[DFT-PBEsol] ReO3-type WO3, -1% biaxial strain in the (001) plane (remark: without LO-TO splitting): top optical phonon = 603 cm-1
[optB88-vdW] trigonal PtS2 (P-3m1, #164), +3% uniaxial strain along [1-100], other dimensions held (remark: without LO-TO splitting): top optical phonon = 329 cm-1; vs expt.: PtS2 (P-3m1): highest zone-centre phonon 343 cm⁻¹ (film, Raman)
[DFT-PBEsol] cubic CrKH3 (Pm-3m, #221) (remark: without LO-TO splitting): top optical phonon = 1095 cm-1
[GFN1-xTB (tight binding)] tetragonal Si3C (P-4m2, #115) (remark: without LO-TO splitting): top optical phonon = 525 cm-1
[DFT (r2SCAN)] trigonal Mg3S2Te (P3m1, #156) (remark: without LO-TO splitting): top optical phonon = 377 cm-1
[DFT-PBEsol] tetragonal Mg2SrN2 (P4mm, #99), -1% uniaxial strain along [100] (remark: without LO-TO splitting): top optical phonon = 631 cm-1
[DFT-PBE] hexagonal LaCl3 (remark: without LO-TO splitting): top optical phonon = 240 cm-1; vs expt.: highest zone-centre phonon 217 cm⁻¹ (Raman scattering)
[rev-vdW-DF2] In2TeSe (R3m) (remark: without LO-TO splitting): top optical phonon = 204 cm-1
[DFT (r2SCAN)] trigonal InBN2 (P3m1, #156) (remark: without LO-TO splitting): top optical phonon = 1148 cm-1
[DFT-PBE] AlIn2GaO6 (R3), on the lattice of ScIn2GaO6 (remark: without LO-TO splitting): top optical phonon = 563 cm-1
[DFT (r2SCAN)] wurtzite ZnO (P63mc, #186) (remark: without LO-TO splitting): top optical phonon = 546 cm-1; vs expt.: highest zone-centre phonon 551.7 cm⁻¹ (single crystal, 10 K, inelastic neutron scattering)
[PBE+D3] hexagonal In2SeS (P-6m2, #187) (remark: without LO-TO splitting): top optical phonon = 274 cm-1
[DFT (r2SCAN)] h-ScN (P63/mmc) (remark: without LO-TO splitting): top optical phonon = 521 cm-1; vs expt.: ScN (Fm-3m): highest zone-centre phonon 340.7 cm⁻¹ (film, spectroscopic ellipsometry)
[GFN1-xTB (tight binding)] GaB3N2As2 (Cm) (remark: without LO-TO splitting): top optical phonon = 1025 cm-1
[MACE-MPA-0 (machine-learned potential)] hexagonal AlInSc2O6 (P-6m2, #187) (remark: without LO-TO splitting): top optical phonon = 737 cm-1
[DFT-PBE] tetragonal Zn2SeS (P-4m2, #115), -1% biaxial strain in the (001) plane (remark: without LO-TO splitting): top optical phonon = 293 cm-1
[MACE-MPA-0+D3(BJ) (machine-learned potential)] monoclinic HfZrPb2O6 (Pm, #6) (remark: without LO-TO splitting): top optical phonon = 726 cm-1
[DFT-PBEsol] tetragonal Ti2SrBaO6 (P4/mmm, #123), -1.2% biaxial strain in the (100) plane (remark: without LO-TO splitting): top optical phonon = 756 cm-1
[DFT (r2SCAN)] orthorhombic WTaAs2 (Pmm2, #25), -1.2% biaxial strain in the (100) plane (remark: without LO-TO splitting): top optical phonon = 281 cm-1
[DFT-PBE] cubic RbF (F-43m, #216) (remark: without LO-TO splitting): top optical phonon = 171 cm-1; vs expt.: RbF (Fm-3m): highest zone-centre phonon 156 cm⁻¹ (far-infrared reflection)
[DFT-PBE] B2 GaCo (Pm-3m, #221) (remark: without LO-TO splitting): top optical phonon = 229 cm-1
[MACE-MPA-0 (machine-learned potential)] monoclinic TiLa2CaO6 (P21/c, #14) (remark: without LO-TO splitting): top optical phonon = 638 cm-1
[PET-OMAD-S (machine-learned potential)] tetragonal CdK2SiSe4 (I-4, #82), +1.5% uniaxial strain along [110] (remark: without LO-TO splitting): top optical phonon = 408 cm-1
[MACE-MPA-0 (machine-learned potential)] rhombohedral NbSc2PbO6 (R32, #155) (remark: without LO-TO splitting): top optical phonon = 691 cm-1